DFT (PBE) predicts that scandium aluminum gallium nitride (ScAlGa$_2$N$_4$) in R3m, no. 160 (+1.6% biaxial strain in the (0001) plane) has a theoretical band gap of 1.2 eV.

PBE0@PBE predicts that GaAlS3 in Cc (+1.5% biaxial strain in the (001) plane, other dimensions held) has a theoretical band gap of 4.0 eV.

HSE06@PBE predicts that yttrium indium gallium oxide (YInGa$_2$O$_6$) in P$\bar{3}$m1, no. 164 (-1.5% biaxial strain in the (0001) plane) has a theoretical band gap of 3.6 eV.

RPBE predicts that scandium aluminum nitride (Sc$_3$AlN$_4$) in Cmmm, no. 65 (+1.6% biaxial strain in the (001) plane, other dimensions held) has a theoretical band gap of 0.4 eV.

DFT (r2SCAN) gives Cu$_3$TaAs$_2$I$_2$ in Cmm2, no. 35 (-1.5% biaxial strain in the (010) plane) a theoretical band gap of 0.6 eV.

DFT (r2SCAN) predicts that PtCuAl$_3$ intermetallic in P3m1, no. 156 has a theoretical band gap of 0.0 eV.

PBE+D3(BJ) predicts that SiS2-type BeBr$_2$ (-2.4% uniaxial strain along [001]) has a theoretical band gap of 5.4 eV.

HSE06@PBE gives GeSn$_2$N$_4$ in P2$_1$/m, no. 11 a theoretical band gap of 2.1 eV.

PBE+D3 predicts that magnesium tin zinc oxide (MgSnZn$_2$O$_4$) in P$\bar{4}$2m, no. 111 (-0.8% uniaxial strain along [001]) has a theoretical band gap of 0.7 eV.

HSE06@PBE gives WMoS$_2$Se$_2$ in P3m1, no. 156 (+3% biaxial strain in the (0001) plane) a theoretical band gap of 1.0 eV. Experiment gives WMoS2Se2 (alloy, P63/mmc) an optical gap of 1.74 eV (nanostructure, UV-Vis absorbance).

PW91 predicts that CuAlSe2 in Amm2 (+2% biaxial strain in the (001) plane) has a theoretical band gap of 0.0 eV. When unstrained CuAlSe2 (chalcopyrite, I-42d) is measured, the band gap is 2.65 eV (110 K).

PBE0 predicts that Ba$_2$SrCaTi$_4$O$_{12}$ in I4/mmm, no. 139 (+2% biaxial strain in the (110) plane, other dimensions held) has a theoretical band gap of 4.0 eV.